{"compound": "Ni2MnTl", "space_group": "Fm-3m", "method": "PBEsol", "net magnetic moment [μB/atom]": 1.1}
{"compound": "CrMnTe2", "space_group": "Pmma", "system": "starting from the Pmma phase", "method": "PBE", "net magnetic moment [μB/atom]": 1.9}
{"compound": "YVZr2", "space_group": "P3m1", "method": "r²SCAN", "net magnetic moment [μB/atom]": 0.5}
{"compound": "CsCl-type CoSi", "space_group": "Pm-3m", "method": "PBE", "net magnetic moment [μB/atom]": 0.3}
{"compound": "SrBaRu2O6", "space_group": "Fm-3m", "system": "ε_biax = -1.5% in the (001) plane", "method": "AM05", "remark": "doubtful", "net magnetic moment [μB/atom]": 0.3}
{"compound": "Cr3Fe9O16", "space_group": "Pmm2", "method": "PBE+U", "net magnetic moment [μB/atom]": 0.0}
{"compound": "VAlO3", "space_group": "R3c", "system": "FM state", "method": "HSEsol", "net magnetic moment [μB/atom]": 0.4}
{"compound": "NiFe", "space_group": "Pm-3m", "system": "at 2.5 GPa", "method": "PBE", "net magnetic moment [μB/atom]": 1.7, "expt.": "Fe0.5Ni0.5 (alloy, Fm-3m) at ambient pressure: saturation moment per atom = 1.69 μB (experimental value quoted from Swartzendruber et al.)"}